Computed values

According to HSE, ZrPdIn5 [P4/mmm] has a single-crystal elastic constant C33 of 125.4 GPa, a single-crystal elastic constant C44 of 21.30 GPa and a Poisson's ratio (Voigt–Reuss–Hill average) of 0.368.
According to HSE, the C2CuGaNb4(11-20) surface [P-6m2] (film thickness 7.8 Å) (remark: doubtful: it includes the strain energy of another functional's geometry) has a surface energy σ of 2.66 J/m2.
According to GGA-PBEsol, Zn substituting for Mn in Sr3MnN3 [Cmcm] (1 in 4) (remark: doubtful: the moment doesn't fit the electron count, so bands are partly filled on this k-mesh) has a M_tot per cell of 2.509 μB and a largest local magnetic moment (spin contribution) of 1.224 μB.
According to r2SCAN+D3(BJ), Ir substituting for Sb (5-fold site) in Sb2AsS2 [C2/m] (1 in 12) has a substitutional energy of 0.68 eV.
At the r2SCAN+D3(BJ)-ATM level, the Sc(Y) defect in CaGe4Rh4Y [P4/mmm] (1 out of 4) shows a substitutional energy of 0.79 eV.
According to GGA-PBEsol, the (110) surface of MnFe3Ni [I4mm] (9.8 Å film) (remark: doubtful) has a density of states within about 0.2 eV of the Fermi energy of 1.354 states/eV per atom, a spin polarization near the Fermi level of -29.17 % and a largest local magnetic moment (spin contribution) of 2.766 μB.
At the MACE-MPA-0 (machine-learned potential) level, the GeLa6Te5(010) surface [C2/m] (film thickness 6.7 Å) shows a surface energy σ of 0.57 J/m2.
According to rev-vdW-DF2, Sc3Zr [P-6m2] has a density of states within about 0.2 eV of the Fermi energy of 1.939 states/eV per atom and a mean magnitude of the group velocity on the Fermi surface of 1.968 10⁵ m/s.
At the rev-vdW-DF2 level, Ba4Ge4Mg3Zn [Imm2] (remark: doubtful: it includes the strain energy of another functional's geometry) shows a mixing energy relative to BaZnGe and BaMgGe in the P63/mmc structure of 9.560 meV atom⁻¹.
At the GGA-PBEsol level, the (110) surface of Hf5Zn [P4/mmm] (6.7 Å film) shows a surface energy σ of 1.81 J/m2.
According to GGA-PBEsol, MgNi9Y2 [C2/m] has a density of states within about 0.4 eV of the Fermi energy of 0.980 states/eV per atom, a spin polarization near the Fermi level of -19.65 % and a largest local magnetic moment (spin contribution) of 0.320 μB.
According to WC, BaBr6Ca2 [P-31m] (remark: doubtful) has a hole eff. mass (directional harmonic avg.) of 1.856 mₑ.
According to HSE, the neutral Sn(i) defect in PdSSn [Pca21] (24 atoms/cell) has a computed gap between the highest occupied and lowest unoccupied levels of 0.000 eV.
According to GGA-PBEsol, the neutral V(Zr) defect (site 1 of 2) in Hf4N7Zr3 [C2/m] (42-atom simulation cell, with respect to the elemental phases) has an energy of formation of 2.97 eV.
According to GGA-PBEsol, a (110) film of La2AgCu (about 8 Å thick, with Mg for the outermost Ag) has an avg. NN distance rNN of 3.049 angstrom, a thickness between the outermost atoms of 5.776 angstrom and a distance from a substituent to the closest unsubstituted atom of the slab of 3.333 angstrom.
According to HSE, Nb substituting for Ti (site 1 of 2) in Ti3Rh2NiGaAl2 [Amm2] (16.7% Nb) has a density of states within about 0.4 eV of the Fermi energy of 0.280 states/eV per atom.
According to PET-OMAD-S (machine-learned potential), Ag2Nb2S5Se [Cm] has a Hill-averaged shear modulus GH of 31.86 GPa, a Hill Young's modulus EH of 85.59 GPa, a highest zone-center phonon frequency of the computed cell of 362.3 cm-1, a mixing energy relative to AgNbSe3 and AgNbS3 in the Cmcm structure of -0.269 meV atom⁻¹, a Poisson's ratio (Voigt–Reuss–Hill average) of 0.343 and an aggregate compressional wave velocity VP of 4.772 km s⁻¹.
According to MACE-MPA-0+D3(BJ) (machine-learned potential), the neutral V(Br) defect (site 2 of 2) in Br2I2Pt [P-1] (30-atom simulation cell, with respect to the elemental phases) has an energy of formation of 1.36 eV.
At the r2SCAN+D3(BJ)-ATM level, CdSe [Fm-3m] shows a computed gap between the highest occupied and lowest unoccupied levels of 0.028 eV.
According to LDA+U, CoITe [C2/m] has a Hill-averaged shear modulus GH of 17.40 GPa, a Hill Young's modulus EH of 43.90 GPa and a Poisson's ratio (Voigt–Reuss–Hill average) of 0.262.
According to r2SCAN+SOC, InLa6Zn [I4/mmm] (remark: doubtful: it includes the strain energy of another functional's geometry) has an enthalpy of formation of -0.23 eV atom⁻¹.
According to r²SCAN, Sc4N2Se3 [C2/m] has a volume per atom of 19.1 Å3/atom.
According to HSE, Pb4S5Sn [I4/m] has a computed band gap of 0.53 eV. Measurements on Pb0.8Sn0.2S (alloy, Pnma) find a band gap of 1.22 eV (295 K, diffuse reflectance).
According to PET-OMat-S (machine-learned potential), Ba6PtNi [P-31c] (remark: without LO-TO splitting) has an ω_max(Γ) of 105 cm-1.
According to HSE, CdPd3 [P63/mmc] has a single-crystal elastic constant C33 of 237.8 GPa, a single-crystal elastic constant C44 of 35.34 GPa, a Poisson's ratio (Voigt–Reuss–Hill average) of 0.396, an aggregate compressional wave velocity VP of 4.020 km s⁻¹, a transverse sound velocity vt of the polycrystalline aggregate of 1.669 km s⁻¹ and a ΘD (elastic) of 222.9 K.
At the HSE level, MoN3Ta2 [Pmc21] (remark: doubtful: it includes the strain energy of another functional's geometry) shows an enthalpy of formation of -0.85 eV atom⁻¹.
According to r²SCAN, CaMgO6Ti2 [Pmn21] has a volume per atom of 10.5 Å3/atom.
At the r²SCAN level, a neutral W vacancy in TaWSe3Te [Imm2] (24-atom cell) shows a density of states within about 0.4 eV of the Fermi energy of 0.461 states/eV per atom.
According to optB88-vdW, Si substituting for Cu in Cu2ZnSnSe4 [I-42m] (25% Si) has a computed max. energy gap near EF of 0.419 eV and a computed gap between the highest occupied and lowest unoccupied levels of 0.000 eV. In the lab, undoped Cu2ZnSnSe4 (kesterite) shows a band gap of 1.0 eV (direct).
At the r²SCAN level, a neutral Ge vacancy in NaInGe2O6 [C2/c] (40-atom cell, from the pure elements) shows an energy of formation of 9.69 eV.
According to r²SCAN, a film, in (10-11) orientation, of CoPt4 (parent-cubic {733} orientation, with a thickness of about 7 Å) has a magnetization M of 0.64 μ_B/atom.
According to GGA-PBEsol, Ca6IrSr2 [Fm-3m] has a Hill-averaged shear modulus GH of 8.64 GPa, a Hill Young's modulus EH of 22.16 GPa, a single-crystal elastic constant C11 of 23.22 GPa, a single-crystal elastic constant C12 of 13.77 GPa, a single-crystal elastic constant C44 of 12.95 GPa and a Poisson's ratio (Voigt–Reuss–Hill average) of 0.282.